First-principles data

PBEsol predicts that ordered SrMg₀.₅Zn₀.₅PF (space group P4̄m2, No. 115) ((1+1) SL) has an average volume per atom of 18.5 Å^3/atom.
vdW-DF-C09 gives HfNTiZr (space group Cm, No. 8) ((2+2) SL) a calculated VBM–CBM gap of 0.00 eV.
r2SCAN gives GaLiNiRu (space group F4̄3m, No. 216) a D(E) averaged from about 0.4 eV below to about 0.4 eV above EF of 0.803 states/eV per atom.
PBEsol gives Gd4BiSbO4 (space group Pmmn) (2 + 2 superlattice) a D(E) averaged from about 0.4 eV below to about 0.4 eV above EF of 0.142 states/eV per atom, a DOS spin polarization near EF of -10.76 % and a largest local spin magnetic moment μ_spin of 6.827 Bohr magnetons.
LDA predicts that orthorhombic copper germanium selenide has a D(E) averaged from about 0.4 eV below to about 0.4 eV above EF of 0.204 states/eV per atom.
HSE06 predicts that Ag₂FrKTe₂ (space group P3̄m1, No. 164) has an average volume per atom of 35.9 Å^3/atom.
MACE-MPA-0 (machine-learned potential) predicts that ordered Pd₂AgZn₀.₅Hg₀.₅ (space group Pmmm, No. 47) ((3+3) SL) has a ΔEf of -0.22 eV per atom.
LDA predicts that ordered Ba₀.₅Sr₀.₅Se₀.₂₅S₀.₂₅Te₀.₅ (space group Pm, No. 6) ((2+2) SL) (remark: doubtful) has a me* of 0.36 mₑ.
PBEsol gives LuNb₂O₈Y (space group P1̄, No. 2) ((2+2) SL) an average volume per atom of 11.9 Å^3/atom.
LDA predicts that FeLiNbSn (space group F4̄3m, No. 216) has a harmonic mean of the directional hole effective masses of 0.918 mₑ.
LDA predicts that FeZr₂ (space group I4/mmm, No. 139) has a D(E) averaged from about 0.4 eV below to about 0.4 eV above EF of 1.164 states/eV per atom, a DOS spin polarization near EF of 0.24 %, a largest local spin magnetic moment μ_spin of 0.365 Bohr magnetons, a magneto-crystalline anisotropy energy per atom (positive values indicate an easy axis) of 0.015 meV per atom, a magnetocrystalline anisotropy energy per unit volume (positive values favor an easy axis) of 0.142 MJ/m³ and an orbital contribution to the magnetic moment of the most magnetic element of 0.015 Bohr magnetons.
PET-OMat-S (machine-learned potential) predicts that AgHf₂HgNi₈ (space group P4̄m2, No. 115) ((1+1) SL) has a GH of 81.81 GPa, a Young's modulus (Voigt–Reuss–Hill average) of 212.3 GPa, a Poisson's ratio νH in the Hill approximation of 0.297, a speed of sound (longitudinal, polycrystalline) of 4.906 km s⁻¹, a transverse wave speed cT in a polycrystalline solid of 2.634 km s⁻¹ and a Debye temperature derived from elastic moduli of 369.4 K.
PET-OMAD-S (machine-learned potential) predicts that AlNbPd₂ (space group P6₃/mmc, No. 194) has a ΔEf of -0.51 eV per atom.
PBEsol+DMFT predicts that a sheet of CoSe (two layers, turned 180°, Se over Se) has a maximum long-time d-shell magnetic moment in the paramagnetic phase of 0.340 Bohr magnetons, a maximum equal-time d-shell moment of 1.524 Bohr magnetons and a mass enhancement m*/m of 1.600.
PET-MAD-S 1.6 (machine-learned potential) gives α-titanium (space group P6₃/mmc, No. 194) an average volume per atom of 17.4 Å^3/atom. Experiment gives Ti (P63/mmc) a volume of 17.66 Å³/atom (diffraction).
r2SCAN gives In₂LaRh (space group Cmcm, No. 63) a cell parameter a of 4.559 angstrom, a lattice parameter b of 10.14 angstrom, a unit-cell edge length c of 8.050 angstrom, a density ρ of 8.415 g cm⁻³, an average distance from each atom to its closest neighbor of 2.750 angstrom and an average distance from La to the nearest atom of 2.667 angstrom. Experimentally, In2LaRh (Cmcm) has a = 4.482 Å (polycrystal, X-ray diffraction, on the paper's own axes).